First-principles data

Q: What does r²SCAN+rVV10 give for CH6N2 (P21/c) (remark: without LO-TO splitting)?
A: The maximum zone-center phonon frequency (no LO-TO splitting) is 3496 cm⁻¹.

Task: estimate the r2SCAN result for monoclinic Th(AsO$_{4}$)F (#12) (remark: without LO-TO splitting).
Answer: maximum zone-center phonon frequency (no LO-TO splitting) 911 cm⁻¹

Task: estimate the r²SCAN+U result for trigonal MnPdTeO$_{6}$ (#163) (remark: without LO-TO splitting).
Answer: maximum zone-center phonon frequency (no LO-TO splitting) 662 cm⁻¹

Q: What does r2SCAN give for LiAlSe2 (Pna21) (remark: without LO-TO splitting)?
A: The maximum zone-center phonon frequency (no LO-TO splitting) is 388 cm⁻¹.

Q: What does r2SCAN give for tetragonal CaAlGeF (#129) (remark: without LO-TO splitting)?
A: The maximum zone-center phonon frequency (no LO-TO splitting) is 365 cm⁻¹.

Q: What does r2SCAN give for scheelite-type NaIO$_{4}$ (#88) (remark: without LO-TO splitting)?
A: The maximum zone-center phonon frequency (no LO-TO splitting) is 849 cm⁻¹.
Experimentally, it has a highest zone-centre phonon of 847.3 cm⁻¹ (powder, 293 K, Raman).

Task: estimate the r2SCAN result for Mg3BN3 (P4/mmm) (remark: without LO-TO splitting).
Answer: maximum zone-center phonon frequency (no LO-TO splitting) 1777 cm⁻¹

Q: What does r²SCAN+rVV10 give for rhombohedral SrMgSe$_{2}$ (#166) (remark: without LO-TO splitting)?
A: The maximum zone-center phonon frequency (no LO-TO splitting) is 257 cm⁻¹.

Task: estimate the r²SCAN+rVV10 result for orthorhombic SrLaCuSe$_{2}$S (#63) (remark: without LO-TO splitting).
Answer: maximum zone-center phonon frequency (no LO-TO splitting) 290 cm⁻¹

Task: estimate the r2SCAN result for cubic ZrGeF$_{6}$ (#225) (remark: has imaginary modes; without LO-TO splitting).
Answer: maximum zone-center phonon frequency (no LO-TO splitting) 614 cm⁻¹

Q: What does r²SCAN+U give for monoclinic KCr$_{3}$O$_{8}$ (#12) (remark: without LO-TO splitting)?
A: The maximum zone-center phonon frequency (no LO-TO splitting) is 1034 cm⁻¹.

Task: estimate the r2SCAN result for triclinic Dy$_{2}$CuGe$_{4}$O$_{12}$ (#2) (remark: without LO-TO splitting).
Answer: maximum zone-center phonon frequency (no LO-TO splitting) 885 cm⁻¹

Q: What does r2SCAN give for triclinic Mg$_{2}$V$_{2}$O$_{7}$ (#2) (remark: without LO-TO splitting)?
A: The maximum zone-center phonon frequency (no LO-TO splitting) is 1040 cm⁻¹.

Q: What does r²SCAN+rVV10 give for monoclinic CdC$_{5}$ONH$_{5}$Cl$_{2}$ (#15) (remark: without LO-TO splitting)?
A: The maximum zone-center phonon frequency (no LO-TO splitting) is 3483 cm⁻¹.

Q: What does r2SCAN give for tetragonal BaCuSeF (#129) (remark: without LO-TO splitting)?
A: The maximum zone-center phonon frequency (no LO-TO splitting) is 275 cm⁻¹.

Q: What does r²SCAN+rVV10 give for MgSc2Te4 (Fd-3m) (remark: without LO-TO splitting)?
A: The maximum zone-center phonon frequency (no LO-TO splitting) is 258 cm⁻¹.

Task: estimate the r2SCAN result for monoclinic La$_{2}$N$_{2}$Se (#15) (remark: without LO-TO splitting).
Answer: maximum zone-center phonon frequency (no LO-TO splitting) 1044 cm⁻¹

Task: estimate the r²SCAN+rVV10 result for triclinic As$_{2}$Te$_{2}$S (#2) (remark: without LO-TO splitting).
Answer: maximum zone-center phonon frequency (no LO-TO splitting) 363 cm⁻¹

Q: What does r2SCAN give for monoclinic Y$_{2}$O$_{2}$(O$_{2}$) (#12) (remark: without LO-TO splitting)?
A: The maximum zone-center phonon frequency (no LO-TO splitting) is 897 cm⁻¹.

Task: estimate the r²SCAN+rVV10 result for triclinic C$_{8}$H$_{16}$Ba$_{2}$O$_{14}$ (#2) (remark: without LO-TO splitting).
Answer: maximum zone-center phonon frequency (no LO-TO splitting) 3577 cm⁻¹

Q: What does r2SCAN give for cubic NiBe (#221) (remark: without LO-TO splitting)?
A: The maximum zone-center phonon frequency (no LO-TO splitting) is 503 cm⁻¹.

Q: What does r2SCAN give for KB3H8 (Cmcm) (remark: has imaginary modes; without LO-TO splitting)?
A: The maximum zone-center phonon frequency (no LO-TO splitting) is 2560 cm⁻¹.

Q: What does r2SCAN give for BaMo2O4(PO4)2 (P21/c) (remark: without LO-TO splitting)?
A: The maximum zone-center phonon frequency (no LO-TO splitting) is 1133 cm⁻¹.

Q: What does PBEsol+U give for monoclinic KEuPdO$_{3}$ (#12) (remark: without LO-TO splitting)?
A: The maximum zone-center phonon frequency (no LO-TO splitting) is 696 cm⁻¹.